Within DFT (r2SCAN), B$_2$CNi$_2$Y (I4/mmm) (6 GPa) is found to have a calculated band gap of 0.00 eV. In experiments on B2CNi2Y (I4/mmm) at ambient pressure, the band gap is 0 eV (a metal, no gap).